- Fe14CoPd (No. 139): DFT-PBEsol calculated band gap Eg 0.00 eV
- C40 CrSi2 (No. 180), ε = +2% along [11-20], all other strain components zero: DFT (LDA) calculated band gap Eg 0.29 eV; vs lab value: unstrained CrSi2 (C40, P6222): band gap = 0.35 eV (thermal gap, resistivity and Hall effect)
- LiAlSe2 (I-42d), -2.4% uniaxial strain along [100], other dimensions held: DD-RSH-CAM calculated band gap Eg 4.53 eV; vs lab value: unstrained LiAlSe2 (Pna21): band gap = 3.6 eV (powder, optical band gap)
- ScB4N5 (Imm2): DFT (LDA) (remark: doubtful: the gap is so narrow that the bands may be crossed or inverted) calculated band gap Eg 0.05 eV